Crystal, Symmetry, Case, Theory, Remark, Result, measured
ordered Sn0.5Si0.5O2, Cmmm, -1% biaxial strain in the (010) plane, HSE06@PBE, -, calculated smallest direct gap 4.305 eV, -
Ta3VSe8, P3m1, -, PBE+D3(BJ), -, mean atomic volume 20.5 Å^3/atom, -
ScF3, Fm-3m, -, DFT-LDA, without LO-TO splitting, highest phonon wavenumber at q = 0 (without LO–TO splitting) 474 cm⁻¹, "ScF3 (Pm-3m): highest zone-centre phonon = 520 cm⁻¹ (powder, infrared absorption band)"
GeBiSbTe4, R3m, -, DFT-LDA, -, mean atomic volume 29.6 Å^3/atom, -
LiBiHf2O6, R3, on the lattice of LiBiTi2O6, GGA-PBEsol, -, nearest-neighbor distance averaged over all atoms 2.025 Å; mean radius of the first coordination shell around the hafnium site 2.015 Å, -
ordered GaTe0.25Se0.5S0.25, P3m1, -, PBE+D3(BJ), -, hole conductivity effective mass (directional harmonic mean) 0.244 m_0, -
Ca2Fe2OS2F2, I4/mmm, -, PW91, -, mean density of states in a window of roughly ±0.2 eV centred on EF 0.454 states/eV per atom; spin polarization near the Fermi level -26.97 %; highest spin moment of any atom 2.666 μB, -
B20 NiSi, P213, "+2.4% uniaxial strain along [001], other dimensions held", GGA-PBEsol, -, nearest-neighbor distance averaged over all atoms 2.359 Å; shortest Ni–X distance (X in the first shell) 2.359 Å; longest center-to-vertex distance in the Ni coordination polyhedron 2.462 Å, -
VSn2S5Se, P3m1, -2.4% uniaxial strain along [1-100], r²SCAN+rVV10, -, net magnetic moment μ 0.12 μB per atom, -
ordered Na0.5Li0.5CuTe, P-3m1, -, GGA-PBE, -, E_form -0.51 eV/atom, -
SrV2As2, P-3m1, on the lattice of SrMn2As2, GGA-PBE, -, calculated Eg 0.00 eV, -
Pb2ZrSnO6, P4/mmm, -, GGA-PBE, doubtful: it includes the strain energy of another functional's geometry, E_form -1.81 eV/atom, -
CrTiSiN, R3m, +2% biaxial strain in the (0001) plane, GGA-PBEsol, -, εzz (z normal to the (0001) plane) -1.676 %, -
SnSi5, P3m1, at 3 GPa, GFN1-xTB (tight binding), -, mean atomic volume 22.6 Å^3/atom, -
Sr2TiGeO6, Fm-3m, -, PBEsol+U, without LO-TO splitting, highest phonon wavenumber at q = 0 (without LO–TO splitting) 816 cm⁻¹, -
Tb3Ni4Ge4, Immm, -, GGA-PBE, -, mean atomic volume 17.0 Å^3/atom, -
Ta3AlC, Pm-3m, -, GGA-PBEsol, -, B0 221 GPa, -
Hf2CoNi3Si4, C222, -, SevenNet-0 (machine-learned potential), -, B0 173 GPa, -
ordered NiSi0.25Ge0.75, Pm, +3.6% shear strain between [001] and [100], DFT-LDA, -, mean density of states in a window of roughly ±0.2 eV centred on EF 0.286 states/eV per atom; strain energy 6.721 meV atom⁻¹; σ_shear 4.732 GPa, -
Al2SbBi, Pm, Pm order with 56% unlike pairs, PBE0@PBE, -, calculated Eg 1.81 eV, -
KInClBr, Amm2, -, optB88-vdW, -, E_form -1.57 eV/atom, -
2H-WSe2, -, -1.2% biaxial strain in the (0001) plane, PBE+D3(BJ), -, mean atomic volume 19.4 Å^3/atom, unstrained WSe2 (P63/mmc): volume = 20.15 Å³/atom (diffraction)
Hf2Co21C6, Fm-3m, -, GGA-PBE, -, E_form -0.04 eV/atom, -
Fe2O3, R-3c, -, WC, -, mean density of states in a window of roughly ±0.2 eV centred on EF 0.772 states/eV per atom; spin polarization near the Fermi level -99.52 %; highest spin moment of any atom 0.895 μB, "Fe2O3 (α, corundum, R-3c): ordered moment = 5 μB (for Fe, approximate, neutron diffraction)"